DFT results

compound & space group & system & method & remark & result & observed \\
\hline
Ge$_7$Si & #115 & external pressure of 4.5 GPa & HSE06 & - & calculated lowest direct band-gap energy E$_{dir}$ 1.008 eV & - \\
SrMoWS6 & C2/c & - & r²SCAN & doubtful & hole effective mass m$_h$* harmonically averaged over directions 0.639 m0 & - \\
C$_7$Si & #8 & - & GFN1-xTB (tight binding) & - & volume per atom 7 Å^3/atom & - \\
Cu$_8$Ga & #139 & - & SevenNet-0 (machine-learned potential) & - & bulk modulus 129 GPa & - \\
Hf$_2$O$_6$RbSc & #123 & - & HSE06 & - & calculated lowest direct band-gap energy E$_{dir}$ 3.294 eV & - \\
Ta2GaC MAX phase & P63/mmc & at 8 GPa & r²SCAN & - & length of lattice vector a 3.069 angstrom; lattice parameter c 13.45 angstrom; calculated density 13.44 g/cm3; ⟨d$_{NN}$⟩ 2.313 angstrom; minimum first-shell distance around Ta 2.162 angstrom; largest Ta–ligand distance in the first coordination shell 2.162 angstrom & Ta2GaC (MAX phase, P63/mmc) at ambient pressure: a = 3.1, c = 13.57 Å; Ta2GaC (P63/mmc) at ambient pressure: density 13.01 g/cm³ (X-ray diffraction) \\
BaBrHO & #186 & - & MGGAC & - & conduction-band effective mass 0.42 m0 & - \\
Sr2Au2CoO2Se2 & I4/mmm & - & r2SCAN-L & - & mean density of states in a window of roughly ±0.2 eV centred on E$_F$ 0.227 states/eV per atom; spin polarization around the Fermi energy -68.42 %; largest local magnetic moment (spin contribution) 2.112 μB & - \\
Ag$_2$Co$_7$Ru$_3$ & #156 & - & r2SCAN-L & doubtful: it includes the strain energy of another functional's geometry & E$_f$ 0.3 eV per atom & - \\
CuS & #12 & - & r²SCAN & - & volume per atom 16 Å^3/atom & CuS (P63/mmc): volume 17.04 Å³/atom (diffraction) \\
La$_4$PtSe$_3$ & #65 & - & PET-OMAD-S (machine-learned potential) & - & Voigt–Reuss–Hill shear modulus 11.22 GPa; polycrystalline Young's modulus (Hill) 31.96 GPa; Poisson's ratio (Hill) 0.424; polycrystalline P-wave velocity 3.372 km s⁻¹; S-wave velocity of the polycrystalline material 1.225 km s⁻¹; Θ$_D$ (elastic) 137.4 K & - \\
AlB$_2$O$_6$Sr & #148 & - & GGA-PBEsol & - & mean density of states in a window of roughly ±0.2 eV centred on E$_F$ 0.962 states/eV per atom & - \\
Pt$_5$S & #12 & - & optB86b-vdW & - & calculated band gap 0.0 eV & - \\
GaIn$_3$Te$_4$ & #47 & -0.8% [010] uniaxial strain & GGA-PBEsol & - & mean density of states in a window of roughly ±0.2 eV centred on E$_F$ 0.439 states/eV per atom; strain energy per atom 0.257 meV/atom; longitudinal stress in uniaxial tension (+) or compression (−) -0.514 GPa & - \\
Co2NiAl5 & R-3m & at 1.5 GPa & GGA-PBEsol & - & dilatation ΔV/V -1.263 % & - \\
UCo2Ge2 & I4/mmm & +2.4% biaxial strain in the (001) plane & HSE06 & - & calculated band gap 0.0 eV & unstrained UCo2Ge2 (LT, ThCr2Si2 type, I4/mmm): band gap 0 eV (a metal, no gap) \\
CSi$_3$Sn$_6$ & #160 & - & LDA & - & mean density of states in a window of roughly ±0.2 eV centred on E$_F$ 0.120 states/eV per atom & - \\
CrIr$_4$ & #87 & - & MACE-MPA-0 (machine-learned potential) & - & volume per atom 14 Å^3/atom & - \\
Si$_2$Te & #63 & - & HSE12s & - & calculated band gap 0.0 eV & - \\
CrGeAl2 & I4/mmm & at 10 GPa & BEEF-vdW & - & calculated band gap 0.0 eV & - \\
Bi$_3$Sc$_4$Se & #65 & - & GGA-PBEsol & - & calculated band gap 0.0 eV & - \\
C2H8CdI2N4Te2 & P21/c & - & r2SCAN+D3(BJ) & - & E$_f$ -0.3 eV per atom & - \\
Al$_{10}$TiW & #149 & under biaxial strain of +1% in the (0001) plane & SCAN+rVV10 & doubtful & magnetization M 0.1 μ_B/atom & - \\
Al$_3$As$_5$BIn & #160 & - & LDA & - & volume per atom 22 Å^3/atom & - \\